With DFT-HSE06, we obtain for chalcopyrite silver gallium sulfide (I-42d) a mean atomic volume of 21.8 Å3/atom. In experiments on it, the volume is 21.15 Å³/atom (diffraction).

Calculations on CaAgIn4 (Cmcm) with DFT-PBEsol yield a net magnetization of 0.00 μB per atom.

With r2SCAN+rVV10, we obtain for the CsHg3Bi(102) surface (I4mm) a surface energy σ of 0.40 J/m².

Calculations on Bi12WO20 (I23) with DFT-r2SCAN yield a width of the hyperbolic energy window of 0.00 eV, a C* of 9, a L* of 41, an a* (+ red, − green) of -4, a b* value of -8 and a minimum principal-axis plasma energy ħω_p,min of 1.54 eV.

With DFT-HSE06, we obtain for ZrPtSn (F-43m) a computed direct gap E_g^dir of 2.17 eV.

Calculations on the Hf3ZrO(100) surface (P-1) with DFT-r2SCAN yield a surface energy σ of 2.18 J/m².

Calculations on BaMn2O4 (P2_1/m) with r2SCAN+U yield a MFP above which phonons contribute half of κ_L at 300 K from the Boltzmann transport equation with r²SCAN+U of 9.7 nm and a four-phonon contribution to the total scattering rate of heat-carrying phonons at 300 K (BTE, r2SCAN+U) of 10.0 %.

With r2SCAN+U, we obtain for BaSrCu4V4O16 (I-42d) a mean atomic volume of 12.6 Å3/atom.

Calculations on the Fe3Zn5(221) surface (Cmmm) with DFT-r2SCAN yield an E_vac − E_F of 4.63 eV.

Calculations on AlTe (aluminum monotelluride) (P6_3/mmc) with DFT-HSE06 yield a computed VBM–CBM gap of 1.48 eV.

Calculations on Sn2SeS (P2_1/m) (temperature: 600, bands: hse06, carriers: holes, doping: 19) with r2SCAN's bands fitted to HSE06's (with spin-orbit coupling) yield a bandgap of the input band structure (HSE06 with SOC) of 0.92 eV.

With Boltzmann equation in PET-MAD, on a structure that the potential relaxed and DFT didn't, we obtain for LaYV2O8 (I-4m2) (temperature: 300) a directionally averaged lattice contribution to the thermal conductivity at 300 K (MLFF + BTE) of 4.87 W/(m K), a lattice thermal conductivity along the most conductive direction at 300 K from the Boltzmann transport equation with a machine-learned potential of 6.30 W/(m K), a MLIP-BTE phonon thermal conductivity at 300 K, minimised over all directions of 4.16 W/(m K), a κ_L anisotropy (max/min) at 300 K from the phonon BTE with an ML potential of 1.52, a directionally averaged lattice thermal conductivity κ_L of the isotopically pure crystal at 300 K from the phonon BTE with an ML potential of 4.88 W/(m K) and an average fractional linewidth Γ/ω at T = 300 K from the phonon BTE with an ML potential of 3.25 %.